PET-MAD-S 1.6 (machine-learned potential) gives Ag2MgHgF6 (R-3) a formation energy of -2.08 eV/atom.
GGA-PBEsol predicts that Zn<sub>2</sub>IrSr (R3m, No. 160) (remark: without LO-TO splitting) has a maximum zone-center phonon frequency (no LO-TO splitting) of 232 cm-1.
r²SCAN predicts that CdSrOSe (P6<sub>3</sub>mc, No. 186) has an ε<sub>s</sub> of 10.6.
optB88-vdW predicts that NaIrS2 (R-3m) has a hole eff. mass (directional harmonic avg.) of 0.974 m₀.
r²SCAN+D3(BJ) gives 3R-tungsten disulfide a lowest optical-branch frequency at the BZ center (negative for an imaginary mode) of 299.8 cm-1, a mean κ<sub>lat</sub> (T = 300 K) of 132.4 W/mK, a κ<sub>lat</sub> ⊥ c at 300 K of 196.7 W/mK and a κ<sub>l</sub>,avg (300 K, no isotope scattering) of 183.7 W/mK. In the lab, WS2 (P63/mmc) shows a thermal conductivity of 53 W/(m K) (bilayer) and a thermal conductivity of 124 W/(m K) (in the basal plane, 295 K).
r²SCAN predicts that Ga5PAsSb3 (R3m) has a lattice parameter a of 4.184 Å, a unit-cell parameter c of 51.20 Å, a theoretical density of 5.262 g cm⁻³, an average nearest-neighbor distance of 2.505 Å, a minimum distance from Ga to its nearest neighbors of 2.360 Å and a maximum distance from Ga to its first-shell neighbors of 2.660 Å.
GGA-PBEsol predicts that MoCuNi2 (I4/mmm) (on the lattice of MoPtNi2) has a magnetization M of 0.00 Bohr magnetons per atom.
HISS predicts that Ni<sub>2</sub>W (P6/mmm, No. 191) has a lowest optical-branch frequency at the BZ center (negative for an imaginary mode) of 46.04 cm-1.
r²SCAN gives MoK<sub>2</sub>OBr<sub>5</sub> (I4mm, No. 107) (remark: without LO-TO splitting) a maximum zone-center phonon frequency (no LO-TO splitting) of 975 cm-1.
PET-OMat-S (machine-learned potential) gives Ga<sub>2</sub>CdZr (P4/mmm, No. 123) a lowest optical-branch frequency at the BZ center (negative for an imaginary mode) of 106.0 cm-1.
r²SCAN+D3(BJ)-ATM predicts that Cs<sub>4</sub>H<sub>4</sub>Se<sub>3</sub>S (Cm, No. 8) has a hole eff. mass (directional harmonic avg.) of 1.172 m₀.
r²SCAN+D3(BJ)-ATM predicts that Na<sub>3</sub>K<sub>3</sub>Sb<sub>2</sub>AsH<sub>3</sub> (R3, No. 146) (remark: doubtful: it includes the strain energy of another functional's geometry) has a ΔH<sub>mix</sub> relative to KNaSbH (P3m1) and KNaAsH (P3m1) of 2.327 meV/atom.
SevenNet-0 (machine-learned potential) gives ordered Mg<sub>0.75</sub>Zn<sub>0.25</sub>O (P-6m2, No. 187) a cell volume per atom of 11.5 Å³/atom.
SCAN gives Ba2Ca2As2O (I4/mmm) a hole eff. mass (directional harmonic avg.) of 0.298 m₀.
GGA-PBEsol predicts that zinc-blende CdTe (F-43m) (-1% biaxial strain in the (111) plane) has a computed E<sub>g</sub> (direct) of 0.641 eV. Experiment gives unstrained CdTe (F-43m) a band gap of 1.56 eV (0 K).
r²SCAN+D3(BJ) predicts that copper aluminum disulfide (Pm, No. 6) (external pressure of 0.5 GPa) has a cell volume per atom of 18.1 Å³/atom. Measurements on CuAlS2 (I-42d) at ambient pressure find a volume of 18.38 Å³/atom (diffraction).
vdW-DF-cx predicts that ZrLaNO<sub>2</sub> (I2<sub>1</sub>2<sub>1</sub>2<sub>1</sub>, No. 24) has a computed energy gap of 2.18 eV. Measurements on ZrLaNO2 (Pnma) find a band gap of 2.8 eV.
GGA-PBEsol predicts that Pb<sub>3</sub>As<sub>4</sub> (P-43m, No. 215) has a ν<sub>H</sub> of 0.297, a longitudinal sound velocity v<sub>l</sub> (polycrystalline) of 2.460 km s⁻¹, a polycrystalline shear wave velocity of 1.322 km s⁻¹ and an elastic-constant Debye temperature T<sub>D</sub> of 143.7 K.
GGA-PBEsol gives AlSbO<sub>3</sub> (R3m, No. 160) a formation energy of -2.19 eV/atom.
GGA-PBEsol predicts that MoNb<sub>2</sub>Sc (Immm, No. 71) (remark: without LO-TO splitting) has a maximum zone-center phonon frequency (no LO-TO splitting) of 262 cm-1.
GGA-PBEsol predicts that Cu<sub>2</sub>Ir<sub>3</sub>La (P6/mmm, No. 191) has a bulk modulus B<sub>0</sub> of 203 GPa.
LDA predicts that Ni<sub>3</sub>Sc<sub>2</sub>Ca (P4/mmm, No. 123) has a cell volume per atom of 15.8 Å³/atom.
optB86b-vdW gives Ni<sub>2</sub>BaSi<sub>2</sub> (C2/m, No. 12) a DOS near E<sub>F</sub> (about ±0.2 eV) of 0.382 states/eV per atom.
r²SCAN predicts that HgNa<sub>2</sub>GeSe<sub>4</sub> (I-42m, No. 121) has a computed energy gap of 1.44 eV.
PET-OMAD-S (machine-learned potential) predicts that orthorhombic Cs3TaO2S2 (Imm2, orthorhombic) (at 2 GPa) has a cell volume per atom of 29.4 Å³/atom.
PET-OMat-S (machine-learned potential) gives Cr<sub>2</sub>CaAs<sub>2</sub> (P-3m1, No. 164) (remark: not the ground state) an elastic stiffness coefficient c<sub>44</sub> of 38.23 GPa, a ν<sub>H</sub> of 0.249, a longitudinal sound velocity v<sub>l</sub> (polycrystalline) of 4.358 km s⁻¹, a polycrystalline shear wave velocity of 2.518 km s⁻¹ and an elastic-constant Debye temperature T<sub>D</sub> of 299.1 K.
MS-PBEl predicts that AuIr<sub>2</sub>Y<sub>3</sub> (P4/mmm, No. 123) has a DOS near E<sub>F</sub> (about ±0.2 eV) of 0.521 states/eV per atom.
HSE gives Sr<sub>3</sub>SSe<sub>2</sub> (P-3m1, No. 164) (uniaxial strain ∥ [1-100]: -0.5%) a computed energy gap of 3.11 eV.
PET-OMAD-S (machine-learned potential) predicts that InHCl (I4/mmm, No. 139) (remark: doubtful: it relaxed to a cell whose proportions differ from the given one's by over 8%) has a lowest optical-branch frequency at the BZ center (negative for an imaginary mode) of -67.76 cm-1.
SevenNet-0 (machine-learned potential) gives cobalt monosilicide (Pnma, No. 62) (uniaxial strain ∥ [010]: +1%) (remark: without LO-TO splitting) a maximum zone-center phonon frequency (no LO-TO splitting) of 394 cm-1. Experiment gives unstrained CoSi (B20 cubic, P213) a highest zone-centre phonon of 423.4 cm⁻¹ (single crystal, 40 K, inelastic neutron scattering).
GGA-PBEsol gives Co<sub>4</sub>Nb<sub>3</sub>TaSi<sub>4</sub> (P-43m, No. 215) a hole eff. mass (directional harmonic avg.) of 0.570 m₀, a G<sub>VRH</sub> of 115.8 GPa, an E<sub>VRH</sub> of 293.8 GPa, a highest phonon frequency at q = 0 for the cell used in the calculation of 380.8 cm-1, a ΔH<sub>mix</sub> relative to NbCoSi (F-43m) and TaCoSi (F-43m) of -0.240 meV/atom and a ν<sub>H</sub> of 0.268.
PET-OMAD-S (machine-learned potential) predicts that titanium nitride (F-43m, No. 216) has a bulk modulus B<sub>0</sub> of 204 GPa. Experiment gives TiN (Fm-3m) a bulk modulus of 277 GPa.